Calculated properties

4H-tin disulfide, 2D sheet, N = 2 layers by HSE06@PBE → calculated electronic band gap 2.23 eV; vs experiment: bulk SnS2 (4-layer polytype, P63mc): band gap = 2.22 eV (optical absorption)
SrS, (001) film, about 9 Å thick, with Ba for the outermost Sr by optB88-vdW → calculated electronic band gap 2.06 eV
niobium nitride(110) surface (space group I41md), 4.1 Å thin film by DFT (r2SCAN) → calculated electronic band gap 0.00 eV; vs experiment: bulk NbN (δ, cubic, Fm-3m): band gap = 0 eV (a metal, no gap)
hafnium zirconium tungsten oxide (HfZrW2O8) (space group C222) by DFT (PBEsol) → calculated electronic band gap 0.00 eV
Al2AsP (space group P-4m2) by DFT (PBE) → calculated electronic band gap 1.27 eV
lithium magnesium nitride, slab cut parallel to the (101) plane, thickness ≈ 12 Å, Ag substituted for the outermost Li by SCAN → calculated electronic band gap 0.28 eV
SnGe2S2O4 (space group P1) by HSE06@PBE → calculated electronic band gap 2.94 eV
InBNP (space group P3m1) by PBE+D3(BJ) → calculated electronic band gap 0.00 eV